Compound	Space group	Case	measured	Functional	Remark	Result
GaAlN2	Pmmn	at 2 GPa	-	r²SCAN+D3(BJ)	-	calculated direct gap Eg,dir 3.090 eV
spinel cadmium gallium oxide	-	-	band gap = 3.5 eV (powder, diffuse reflectance)	LDA	-	calculated direct gap Eg,dir 1.988 eV
Cu2CrS4	I-42m	at 4 GPa	-	r2SCAN	-	calculated direct gap Eg,dir 0.738 eV
ZrPt3S3Se5	Pm	-	-	rVV10	doubtful: the gap is so narrow that the bands may be crossed or inverted	calculated direct gap Eg,dir 0.362 eV
Ga2TeSe	R3m, #160	-1.5% biaxial strain in the (0001) plane	GaTe0.5Se0.5 (alloy, monoclinic, C2/m): band gap = 1.8 eV (nanostructure, photoluminescence)	HSE03	-	calculated direct gap Eg,dir 1.577 eV
HfZr2TiO8	I-42m, #121	+2% biaxial strain in the (001) plane, other dimensions held	-	HSE06	-	calculated direct gap Eg,dir 5.208 eV; strain energy 15.58 meV/atom; mean in-plane stress σ∥ (positive = tensile) 10.96 GPa
InSnS3	P-31m, #162	-	-	HISS	-	calculated direct gap Eg,dir 2.257 eV
In2AlSb3	P3m1, #156	on the lattice of In2GaSb3	-	HSE12	-	calculated direct gap Eg,dir 1.133 eV
Ba2SrW2O9	R-3m, #166	-	-	PBEsol	-	calculated direct gap Eg,dir 2.752 eV
Rb3WO3F3	R3, #146	-	-	HSE06	-	calculated direct gap Eg,dir 6.163 eV
silver sesquioxide	Fdd2, #43	+1.5% uniaxial strain along [001]	-	DD-RSH-CAM+SOC	-	calculated direct gap Eg,dir 2.524 eV
Al2GeSe	I-42d	on the lattice of Al2GeS	-	HSE06	-	calculated direct gap Eg,dir 1.882 eV
CsRbPb2Br6	Pmn2_1, #31	-	-	PBEsol+D3	-	calculated direct gap Eg,dir 2.838 eV
K2TlAsCl6	R3, #146	+1.6% biaxial strain in the (11-20) plane	-	HSE06	doubtful: the cells may differ in a second way, such as a distortion that only some of them made, so their differences needn't come from the stated change	calculated direct gap Eg,dir 3.223 eV
Li2LaScTe4	P2/m, #10	-	-	r²SCAN+D3(BJ)	-	calculated direct gap Eg,dir 1.212 eV
Al2WO6	P-31m, #162	-	-	HSE06	-	calculated direct gap Eg,dir 4.273 eV
Ga2B4As3Sb3	P3m1	+2% biaxial strain in the (0001) plane, other dimensions held	-	HSE06	-	calculated direct gap Eg,dir 0.714 eV; strain energy 10.89 meV/atom; mean in-plane stress σ∥ (positive = tensile) 4.445 GPa
anatase titanium(IV) oxide	I4_1/amd, #141	+0.5% uniaxial strain along [110]	unstrained TiO2 (anatase, I41/amd): smallest direct gap = 3.5 eV	DD-RSH-CAM	-	calculated direct gap Eg,dir 4.847 eV
NaLiTe	P4/nmm	-	-	PBEsol	-	calculated direct gap Eg,dir 2.290 eV
LiCa2AsO	P4/mmm	on the lattice of LiCa2PO	-	HSE06	-	calculated direct gap Eg,dir 0.949 eV
GaAl2NP2	Imm2, #44	at 3 GPa	-	HSE06	-	calculated direct gap Eg,dir 1.377 eV
indium(II) sulfide	R-3m, #166	+4.5% shear strain between [11-20] and [0001]	unstrained InS (β, orthorhombic): smallest direct gap = 2.58 eV	HSE06+D3	-	calculated direct gap Eg,dir 1.739 eV; strain energy 0.961 meV/atom; shear stress 0.251 GPa
Mo2CrS2Se4	P3m1, #156	-3% biaxial strain in the (0001) plane, other dimensions held	-	HSEsol	not the ground state; doubtful	calculated direct gap Eg,dir 0.173 eV
Ba2CuAgCd2S5	Cm, #8	+1.5% biaxial strain in the (001) plane	-	GW (G₀W₀@r²SCAN)	-	calculated direct gap Eg,dir 1.806 eV